{"compound": "hexagonal Sb2Te", "space_group": "P-3m1", "system": "+3% biaxial strain in the (0001) plane", "method": "rVV10", "volume [Å³ per atom]": 34.5}
{"compound": "trigonal Co2CdGe2", "space_group": "P-3m1", "method": "HSE06", "volume [Å³ per atom]": 14.7}
{"compound": "tetragonal GaP (gallium monophosphide)", "space_group": "P42/mnm", "experiment": "GaP (F-43m): volume = 20.24 Å³/atom (diffraction)", "method": "r²SCAN", "volume [Å³ per atom]": 21.4}
{"compound": "Sc2S3", "space_group": "C2/c", "method": "HISS+SOC", "volume [Å³ per atom]": 21.2}
{"compound": "tetragonal Rb2Na2SeTe", "space_group": "P4mm", "method": "LAK", "volume [Å³ per atom]": 34.2}
{"compound": "GeSi2", "space_group": "P-3m1", "system": "+1.5% biaxial strain in the (0001) plane", "method": "SCAN+rVV10", "volume [Å³ per atom]": 21.1}
{"compound": "Ca2Mg3Ga", "space_group": "R-3m", "method": "PET-OMat-S (machine-learned potential)", "volume [Å³ per atom]": 26.0}
{"compound": "rock-salt radium selenide", "method": "LAK", "volume [Å³ per atom]": 41.2}
{"compound": "Li3HfZr2Se6", "space_group": "P-31m", "method": "r²SCAN", "volume [Å³ per atom]": 20.1}
{"compound": "orthorhombic Sc4AsSe3", "space_group": "Cmmm", "method": "vdW-DF2", "volume [Å³ per atom]": 22.3}
{"compound": "monoclinic Sr2CaSnTe2Se2", "space_group": "P2/m", "method": "r²SCAN", "volume [Å³ per atom]": 32.3}
{"compound": "trigonal Ba3SrTa2O9", "space_group": "P-3m1", "experiment": "Ba3SrTa2O9 (P63/mmc): volume = 16.34 Å³/atom (diffraction)", "method": "HISS", "volume [Å³ per atom]": 15.3}